Simulation summary

Na2NiO2 (space group Cmc21) was studied in r²SCAN+U, where its V/N equals 11.6 Å³/atom. Experiment gives Na2NiO2 (Cmc21) a volume of 11.84 Å³/atom (diffraction).
Within r2SCAN, cubic SrNiO3 is found to have a V/N of 10.9 Å³/atom.
Within r2SCAN, Rb2AlH5 (space group Pnma) is found to have a V/N of 15.1 Å³/atom.
Within r²SCAN+U+rVV10, VReOF5·4H2O (space group P21) is found to have a V/N of 8.9 Å³/atom.
sudburyite (PdSb) (space group P63/mmc) was studied in r2SCAN, where its V/N equals 20.6 Å³/atom. When PdSb (P63/mmc) is measured, the volume is 20.10 Å³/atom (diffraction).
VRe2O9 (space group Cmc21) was studied in r²SCAN+rVV10, where its V/N equals 14.8 Å³/atom. In experiments on VRe2O9 (Cmc21), the volume is 15.43 Å³/atom (293 K, diffraction).
Within r2SCAN, Ti3Be2Si3 (space group Cmcm) is found to have a V/N of 12.9 Å³/atom.
Ba8Mn8O23 (space group Cm) was studied in r²SCAN+U, where its V/N equals 13.6 Å³/atom.
K3HSe2O8 (space group C2/c) was studied in r2SCAN, where its V/N equals 15.4 Å³/atom. As measured, K3HSe2O8 (C2/c) has a volume of 15.53 Å³/atom (diffraction).
Within r2SCAN, Ti8N5 (space group R-3m) is found to have a V/N of 11.5 Å³/atom.
Dy7AlS5 (space group C2/m) was studied in r2SCAN, where its V/N equals 23.0 Å³/atom.
Within r²SCAN+rVV10, Hg2ZnTe3 (space group Cc) is found to have a V/N of 32.3 Å³/atom.
NaSrYH6 (space group P-6) was studied in r2SCAN, where its V/N equals 12.4 Å³/atom.
Within r²SCAN+rVV10, AgIn2AsTe2 (space group I-4m2) is found to have a V/N of 31.6 Å³/atom.
Ca2Zn7Al (space group P-4m2) was studied in PBEsol, where its V/N equals 18.2 Å³/atom.
Fe4AlGe (space group P3m1) was studied in OFR2, where its V/N equals 11.3 Å³/atom.
CdI2-type TiTe2 was studied in r²SCAN+D4, where its V/N equals 27.7 Å³/atom. Experiment gives it a volume of 26.76 Å³/atom (diffraction).
Within r²SCAN+rVV10, Na3BS3 (space group C2/c) is found to have a V/N of 20.0 Å³/atom. Measurements on it find a volume of 20.90 Å³/atom (diffraction).
Sr2P2S6 (space group P21/c) was studied in r²SCAN+rVV10, where its V/N equals 23.6 Å³/atom.
Within r²SCAN+rVV10, K4BeAs2 (space group R-3m) is found to have a V/N of 33.6 Å³/atom. In experiments on K4BeAs2 (R-3m), the volume is 34.33 Å³/atom (diffraction).
Within r2SCAN, L21 Rh2MnAl is found to have a V/N of 13.6 Å³/atom.
Within r2SCAN, YCuSn2 (space group P21/m) is found to have a V/N of 22.9 Å³/atom.
Within r2SCAN, γ-Be2(BO3)F is found to have a V/N of 10.1 Å³/atom. As measured, Be2(BO3)F (C2/c) has a volume of 10.13 Å³/atom (diffraction).
Mn3Fe13 (space group Amm2) was studied in r2SCAN, where its V/N equals 12.1 Å³/atom.
Within r2SCAN, Zr3TiO8 (space group I-42m) is found to have a V/N of 11.1 Å³/atom.
KZn(CO3)F (space group P-6c2) was studied in r²SCAN+rVV10, where its V/N equals 12.7 Å³/atom. When KZn(CO3)F (P-6c2) is measured, the volume is 13.02 Å³/atom (293 K, diffraction).
ZrTi2Ga4 (space group I4/mmm) was studied in r2SCAN, where its V/N equals 16.5 Å³/atom.
Within r2SCAN, Gd2O2Te (space group I4/mmm) is found to have a V/N of 19.8 Å³/atom. In the lab, it shows a volume of 19.67 Å³/atom (diffraction).
CaPbSe2 (space group P4/mmm) was studied in r²SCAN+rVV10, where its V/N equals 27.6 Å³/atom.
NiAs-type TiS was studied in PBEsol, where its V/N equals 14.3 Å³/atom. Experiment gives it a volume of 15.18 Å³/atom (diffraction).
Within r²SCAN+U, TlCo3O6 (space group C2/m) is found to have a V/N of 11.1 Å³/atom.
Within r2SCAN, tetragonal CaTiO3 perovskite is found to have a V/N of 11.2 Å³/atom. In the lab, it shows a volume of 11.76 Å³/atom (298 K, diffraction).